First-principles data

[PET-OMat-S (machine-learned potential)] lead zirconate (Amm2, #38), -1% biaxial strain in the (001) plane: cell volume per atom = 14.8 Å^3/atom [expt.: unstrained PbZrO3 (Amm2): volume = 14.36 Å³/atom (diffraction)]
[DFT (PBE)] InTiN2 (C2/m, #12), +0.5% uniaxial strain along [010]: cell volume per atom = 11.6 Å^3/atom